{"formula": "Bi₃O₄Cl", "sg": "P4/mmm", "xc": "LDA", "volume per atom [Å³/atom]": 16.6, "measured": "Bi3O4Cl (C2/c): volume = 18.66 Å³/atom (293 K, diffraction)"}
{"formula": "SiF₄", "sg": "I4̄3m", "xc": "HSE06+D3", "remark": "without LO-TO splitting", "highest optical phonon frequency at Γ [cm^-1]": 987}